Computed values

compound	space group	case	method	remark	result	observed
rhombohedral nickel iridium aluminum silicide Ni<sub>6</sub>IrAl<sub>6</sub>Si<sub>2</sub>	No. 166	-	OFR2	-	enthalpy of formation -0.60 eV/atom	-
tetragonal Ag2 Al6 Au2 Cu6 Ni3	No. 139	-	r2SCAN	-	surface energy γ of the lowest-energy face in its most stable termination 1.02 J/m²	-
CuAl5S8	P-3m1	no spin	r2SCAN+rVV10	-	density 2.81 g cm⁻³; cohesive energy E<sub>c</sub> 4.57 eV/atom	Cu0.5Al2.5S4 (alloy, spinel, Fd-3m): density 3.06 g/cm³ (X-ray density)
cherepanovite (RhAs)	-	-	r2SCAN+rVV10	-	density 9.56 g cm⁻³; formation energy ΔE<sub>cp</sub> relative to the most competing phases 14 meV atom⁻¹; cohesive energy E<sub>c</sub> 4.98 eV/atom; DOS at E<sub>F</sub> 0.42 per eV per atom	density 9.72 g/cm³ (cherepanovite)
cubic Co<sub>2</sub>Zn<sub>3</sub> intermetallic	No. 213	(111) surface plane, slab: large	r2SCAN	-	r2SCAN-calculated oxygen adsorption energy ΔE_O -0.61 eV	-
Ni2V2O7	P21/c	(010) surface	r2SCAN+rVV10	about 0.3 eV less on a face of like energy	semilocal ionisation potential IP = E<sub>vac</sub> − E<sub>V</sub> 7.66 eV; semilocal EA 5.66 eV	-
monoclinic indium telluride In<sub>5</sub>Te<sub>6</sub>	No. 12	(10-1) surface plane	r2SCAN+rVV10	-	WF 4.70 eV	-
Ag2CuPS4	I-42m	-	HSE06	-	calculated bandgap energy 2.03 eV	-
hexagonal I1 O1 Sc1	No. 184	chromium at the scandium position (Cr<sub>Sc</sub>)	r2SCAN+rVV10, against HSE06's band edges	relaxed again to an a axis 7% shorter than its try's	donor transition level below the conduction band minimum 3.56 eV; energy of the defect's acceptor level (E<sub>VBM</sub> = 0) 2.36 eV; ionization energy of the deepest defect level, measured from the nearer band edge 1.70 eV	-
scheelite HfGeO<sub>4</sub>	-	-	r2SCAN	-	density 8.44 g cm⁻³; formation energy ΔE<sub>cp</sub> relative to the most competing phases -18 meV atom⁻¹; cohesive energy E<sub>c</sub> 6.43 eV/atom	-
orthorhombic lanthanum vanadium oxide LaVO<sub>4</sub>	No. 60	-	r2SCAN	-	calculated bandgap energy 3.48 eV	LaVO4 (P21/c): optical gap 3.4 eV (roughly, from a Tauc plot that assumes an indirect gap, at room temperature, by diffuse reflectance, on a polycrystal)
trigonal B8 Ba24 O24 P7 Rh1	No. 164	-	r2SCAN	-	density 4.75 g cm⁻³; formation energy ΔE<sub>cp</sub> relative to the most competing phases 15 meV atom⁻¹; cohesive energy E<sub>c</sub> 5.51 eV/atom	-
tetragonal Al3 Cu2 Mg1 P1 S5	No. 115	-	HSE06	-	calculated minimum vertical gap between the valence and conduction bands 2.76 eV	-
Ce2Rh2O7	Fd-3m	-	r2SCAN	-	rigidity modulus 88 GPa; modulus of elasticity 232 GPa	-
rhombohedral Mg<sub>8</sub>Ag<sub>21</sub>Be<sub>3</sub> intermetallic	No. 160	-	r2SCAN	-	enthalpy of formation -0.04 eV/atom	-
orthorhombic Al1 Ca5 Sb1 Si1	No. 46	-	r2SCAN	-	enthalpy of formation -0.66 eV/atom	-
rhombohedral Al3 O7 P1	No. 160	-	r2SCAN, harmonic	-	r2SCAN-calculated lowest optical vibrational frequency at Γ (minus sign for imaginary modes) 85 1/cm; r2SCAN maximum zone-center phonon frequency without the nonanalytic correction 1193 1/cm; minimum r2SCAN phonon frequency at cell-doubling zone-boundary points (negative if imaginary) 99 1/cm; wavenumber of the largest imaginary mode at the r²SCAN level (written as negative, 0 if absent) 0 1/cm; maximum phonon energy ħω_max (r²SCAN) 1275 1/cm; r²SCAN mean phonon frequency 526 1/cm	-
monoclinic Al7 F1 Mn1 Nb8 O31	No. 8	(100) surface plane	r2SCAN	may be polar	surface formation energy 0.91 J/m²	-
rhombohedral Ge1 S3 Sb1	No. 148	neutral missing antimony atom (v<sub>Sb</sub>), Sb-rich regime	r2SCAN+rVV10	-	formation enthalpy 1.74 eV	-
cesium tantalum selenide (CsTa3Se6)	P-62m, #189	-	r2SCAN	-	volume per atom 29.4 Å3/atom	-
rhombohedral Al10 Gd12 Mg3 O48 Si6	No. 148	-	r2SCAN	-	rigidity modulus 90 GPa; modulus of elasticity 228 GPa	-
tetragonal Nb3 S4 Se2	No. 86	-	PBEsol	-	enthalpy of formation -0.85 eV/atom	-
monoclinic scandium titanium oxide Sc<sub>2</sub>TiO<sub>5</sub>	No. 11	(10-4) surface plane	r2SCAN	-	surface formation energy 1.04 J/m²	-
Hf2Ni3Si4	Cmce	neutral Ni vacancy	r2SCAN	-	M<sub>tot</sub>(with vacancy) − M<sub>tot</sub>(pristine) 0.00 μB	-
cubic platinum nitride PtN<sub>2</sub>	No. 205	(320) surface plane	r2SCAN	may be polar	surface formation energy 2.68 J/m²	-
monoclinic Ba2 Bi1 O11 P1 V2	No. 14	(100) surface plane	r2SCAN	perhaps lowered by a distortion	surface formation energy 0.51 J/m²	-
orthorhombic rubidium thallium palladium iodide RbTlPdI<sub>4</sub>	No. 47	-	HSE06	-	calculated minimum vertical gap between the valence and conduction bands 1.68 eV; bandgap calculated with spin–orbit coupling (SOC) 1.53 eV	-
monoclinic Mg3 S1 Se2	No. 9	-	r2SCAN+rVV10	-	density 2.93 g cm⁻³; formation energy ΔE<sub>cp</sub> relative to the most competing phases 39 meV atom⁻¹; cohesive energy E<sub>c</sub> 3.83 eV/atom	-
andradite (Ca<sub>3</sub>Fe<sub>2</sub>Si<sub>3</sub>O<sub>12</sub>)	-	-	r2SCAN+U+rVV10	-	total magnetic moment per atom 0.00 μ_B/atom	-
triclinic Hf4 O16 Sb1 Zr3	No. 1	-	r2SCAN	-	density 8.11 g cm⁻³; formation energy ΔE<sub>cp</sub> relative to the most competing phases 53 meV atom⁻¹; cohesive energy E<sub>c</sub> 7.21 eV/atom	-
trigonal Bi2 I12 Mg1 Na1 Y1	No. 149	-	r2SCAN	-	density 4.68 g cm⁻³; formation energy ΔE<sub>cp</sub> relative to the most competing phases 1 meV atom⁻¹; cohesive energy E<sub>c</sub> 2.59 eV/atom	-
monoclinic potassium copper oxide KCu<sub>6</sub>O<sub>8</sub>	No. 12	(001) surface plane	r2SCAN+U+rVV10	may be polar	surface formation energy 0.31 J/m²	-